Task: estimate the r2SCAN result for Ag (space group Fm-3m) (+0.75% biaxial strain in the (001) plane).
Answer: ρ_ab (phonon-limited, 300 K) 1.813 uOhm cm, phonon-induced electrical resistivity in the c direction at room temperature 1.805 uOhm cm, λ_e-ph 0.143 and conduction-electron mean free path at room temperature 48.58 nm
Experimentally, unstrained Ag (Fm-3m) has a resistivity of 1.59 μΩ cm (DC), a resistivity of 1.6 μΩ cm (300 K) and an electron–phonon coupling constant of 0.1 (empirical, from tunnelling, Tc and specific heat).

Task: estimate the HSE06 result for MgAgAs (space group F-43m, No. 216).
Answer: theoretical band-gap energy 0.00 eV

Task: estimate the PBEsol result for rock-salt HfN (space group Fm-3m) (+3% uniaxial strain along [001], other dimensions held).
Answer: theoretical band-gap energy 0.00 eV
Experiment gives unstrained HfN (Fm-3m) a band gap of 0 eV (a metal, no gap).

Q: What does PBEsol give for rocksalt LaS (space group Fm-3m, No. 225)?
A: The lattice parameter a is 5.803 Å, the volumetric mass density is 5.810 g/cm3, the mean nearest-neighbour distance is 2.902 Å and the mean interatomic distance between lanthanum and its 6 nearest neighbouring atoms is 2.902 Å.
Measurements on it find a = 5.788 Å (diffraction) and a density of 5.75 g/cm³ (293 K).

Q: What does PBEsol give for fluorite-type NbH2 (+1.2% uniaxial strain along [001])?
A: The volumetric mass density is 6.809 g/cm3, the mean nearest-neighbour distance is 1.959 Å, the shortest Nb–X distance (X in the first shell) is 1.959 Å, the longest Nb bond length in the first coordination shell is 1.959 Å and the avg. transverse strain ε_T is -0.398 %.

Task: estimate the PET-OMat-S (machine-learned potential) result for TaMoN2 (space group P6_3/mmc, No. 194).
Answer: frequency of the lowest Γ-point optical mode (negative values denote imaginary frequencies) 108.9 cm^-1

Q: What does r2SCAN give for Zr2CN (space group R-3m, No. 166)?
A: The bulk resistivity at room temperature is 12.8 uOhm cm.

Task: estimate the r2SCAN+D3(BJ) result for Al3N2As (space group P3m1, No. 156) (on the lattice of Al3N2P).
Answer: theoretical band-gap energy 0.00 eV